Calculated properties

| formula | space group | case | measured | method | remark | result |
|---|---|---|---|---|---|---|
| Li8 Pd1 | No. 139 | - | - | r²SCAN | doubtful | lattice constant a 8.810 Å; lattice constant c 4.023 Å; mean distance to the nearest neighbour 2.732 Å |
| Al4 Co2 Rh1 Ru1 | No. 139 | -0.75% (001) biaxial strain | - | SevenNet-l3i5 (machine-learned potential) | - | volume 12.6 Å³ per atom |
| Ba4Pd4Li3AuZn4 | R3m | - | - | BEEF-vdW | - | density of states within about 0.4 eV of the Fermi level 0.511 states/eV per atom |
| BaCaSbH | P63mc | - | - | HSE | - | calculated band gap 2.27 eV |
| Hf9 Ni11 | No. 87 | - | - | HISS | - | density of states within about 0.4 eV of the Fermi level 0.392 states/eV per atom |
| Ag1 Au1 La2 Sn4 | No. 38 | - | - | r²SCAN | - | density of states within about 0.2 eV of the Fermi level 0.364 states/eV per atom |
| C28H18N6 | No. 2 | - | - | rVV10 | - | longest distance from C to its first shell of neighbours 1.499 Å |
| Zr3TiO8 | I-42m | +0.8% biaxial strain in the (001) plane | - | revM06 | - | calculated smallest direct gap 7.353 eV |
| F1 Hf1 N1 | No. 166 | - | - | SevenNet-0 (machine-learned potential) | - | shear modulus (Hill average) 61.13 GPa; Young's modulus (Hill average) 165.4 GPa; elastic constant C11 284.3 GPa; elastic constant C12 151.6 GPa; elastic constant C13 145.2 GPa; elastic constant C33 238.8 GPa |
| C4H5N3O2 | No. 1 | at 4.5 gigapascals | C4H5N3O2 (P1) at ambient pressure: volume 9.69 Å³/atom (105 K, diffraction) | r2SCAN+D3(BJ) | - | volume 7.8 Å³ per atom |
| Ba1 Mn4 P4 Y1 | No. 123 | - | - | LDA | - | density of states within about 0.2 eV of the Fermi level 0.878 states/eV per atom; spin polarisation near the Fermi level -15.46 %; largest spin moment on one atom 0.413 μB |
| Au2 Bi1 Sn1 | No. 156 | cell parameters taken from Cu2SnBi | - | optB88-vdW | - | density of states within about 0.4 eV of the Fermi level 0.334 states/eV per atom |
| Cu2 In2 S1 Se2 Te1 | No. 1 | - | - | PET-OMAD-S (machine-learned potential) | - | bulk modulus 59 GPa |
| Al1 Cr2 O6 Y1 | No. 146 | - | - | HSEsol | without LO-TO splitting | highest zone-center phonon frequency 733 cm⁻¹ |
| NdAgIn3 | I4mm | - | - | PET-OMat-S (machine-learned potential) | - | elastic constant C44 19.88 GPa; Poisson's ratio (Hill average) 0.347; longitudinal speed of sound in a polycrystal 3.353 km/s; transverse speed of sound in a polycrystal 1.624 km/s; elastic Debye temperature 184.1 K |
| Cd2 Se3 Sn2 Te1 | No. 38 | cell parameters taken from Pb2Sn2Se3Te | - | r2SCAN+rVV10 | - | density of states within about 0.2 eV of the Fermi level 0.125 states/eV per atom |
| Mn2 Mo3 Ni3 Pt2 | No. 123 | ε_biax = +2% in the (110) plane, all other strains zero | - | BEEF-vdW | - | density of states within about 0.2 eV of the Fermi level 0.837 states/eV per atom; spin polarisation near the Fermi level -6.98 %; largest spin moment on one atom 3.564 μB |
| CdHfF6 | P-3 | - | - | r²SCAN | doubtful: it includes the strain energy of another functional's geometry | energy relative to the R-3 order 142.9 meV/atom |
| La3PdNi2 | P4/mmm | - | - | r²SCAN | - | density 7.739 g/cm³; mean distance to the nearest neighbour 3.079 Å; lattice constant a 3.568 Å; lattice constant c 10.79 Å; mean distance from the La site to its first shell of neighbours 3.265 Å |
| Fe1 Li1 O3 | No. 148 | - | - | GGA-PBEsol | - | formation energy -1.50 eV per atom |
| Nb1 O6 Pb2 Ta1 | No. 123 | - | - | r²SCAN | - | lattice constant a 4.057 Å; lattice constant c 8.129 Å; density 9.734 g/cm³; mean distance to the nearest neighbour 2.180 Å; shortest distance from O to its first shell of neighbours 2.001 Å; longest distance from O to its first shell of neighbours 2.063 Å |
| FePtPdMn | I-4m2 | - | - | GGA-PBEsol | not the ground state | density 12.46 g/cm³; mean distance to the nearest neighbour 2.659 Å; lattice constant a 3.893 Å; lattice constant c 7.248 Å; mean distance from the Mn site to its 12 nearest neighbours 2.691 Å |
| O3 Si1 Zn1 | No. 72 | uniaxial strain ε = -1% along [001] | - | MS1 | - | energy relative to the unstrained cell 0.820 meV/atom; uniaxial stress, positive in tension -1.950 GPa |
| As2 Bi1 La4 Te1 | No. 2 | - | - | GGA-PBEsol | - | density of states within about 0.4 eV of the Fermi level 0.326 states/eV per atom; energy relative to the P2/m order 32.28 meV/atom |